Simulation summary

Al1 Fe3 Zr2 in R-3m | r2SCAN meta-GGA | volume 15 Å³/atom
Ba1 Ca1 Pt4 U2 in P2/c | r2SCAN meta-GGA | volume 25 Å³/atom
Al1 Cd2 Li1 S4 in P2<sub>1</sub> | r2SCAN+rVV10 | volume 22 Å³/atom
Er3 Ge3 Rh2 in Cmcm | r2SCAN meta-GGA | volume 19 Å³/atom
PbTcO3 in R-3c | r2SCAN meta-GGA | volume 13 Å³/atom
Rh1 Se4 Ti2 in C2/m | r2SCAN meta-GGA | volume 19 Å³/atom
N11 Ta4 Zr4 in C2/m | r2SCAN meta-GGA | volume 14 Å³/atom
As1 Ge3 Te4 in R-3m | r2SCAN+D4 | volume 28 Å³/atom
Pt4 Si7 in Fd-3m | DFT (PBEsol) | volume 17 Å³/atom
Bi1 Sb1 Te3 in P3m1 | r2SCAN+rVV10 | volume 35 Å³/atom
Cs1 Nd1 Te2 in R-3m | r2SCAN+rVV10 | volume 41 Å³/atom [measured: volume 40.78 Å³/atom (diffraction)]
N6 Pb2 Sr7 Ta2 in C2 | r2SCAN meta-GGA | volume 24 Å³/atom
Cr8MnNi3 in C2/m | r2SCAN meta-GGA | volume 12 Å³/atom
Cd1 Pb2 S3 in P2<sub>1</sub>/m | r2SCAN+rVV10 | volume 24 Å³/atom
Ag2 Cd1 Ge1 S2 Se2 in Fmm2 | r2SCAN meta-GGA | volume 25 Å³/atom
Se1 Si3 Ti2 in Cmcm | r2SCAN meta-GGA | volume 15 Å³/atom
CoTi2Ta2NbO12 in Cmm2 | r2SCAN meta-GGA | volume 11 Å³/atom
Cu2 Mn2 Sn3 in Pnma | r2SCAN meta-GGA | volume 18 Å³/atom
Ge53 Y27 in C2 | DFT-LDA | volume 21 Å³/atom
tetragonal LaVO<sub>4</sub> | PBE0 | volume 15 Å³/atom [measured: LaVO4 (P21/c): volume 13.91 Å³/atom (diffraction)]
Ac2 F1 La6 N1 O10 in P2/m | r2SCAN meta-GGA | volume 17 Å³/atom
Na1 O4 Rh1 Ru1 in Pnma | r2SCAN meta-GGA | volume 11 Å³/atom
Ba1 Cd1 Mg3 Te5 in P2<sub>1</sub>3 | r2SCAN+rVV10 | volume 35 Å³/atom
B1 Pd2 in Pa-3 | r2SCAN meta-GGA | volume 12 Å³/atom [measured: B1 Pd2 (Pnnm): volume 12.47 Å³/atom (diffraction)]
Cu1 Hf1 Ti1 in P6<sub>3</sub>/mmc | r2SCAN meta-GGA | volume 17 Å³/atom
Al23 Ge2 N36 Y11 in P1 | r2SCANh | volume 12 Å³/atom
Na1 P1 Sn1 in Pnma | r2SCAN+rVV10 | volume 25 Å³/atom
Br6 Cl26 Mg15 Os1 in C2/m | r2SCAN+rVV10 | volume 23 Å³/atom
Cs3 N5 W2 in P-3m1 | r2SCAN meta-GGA | volume 28 Å³/atom
Be21 Ge1 Te28 Zn6 in R3 | r2SCAN meta-GGA | volume 24 Å³/atom
Cd1 In2 P4 Si1 in I-4 | HSE06 hybrid DFT | volume 23 Å³/atom
Ge4 Nb1 Ti1 in F222 | r2SCAN+rVV10 | volume 16 Å³/atom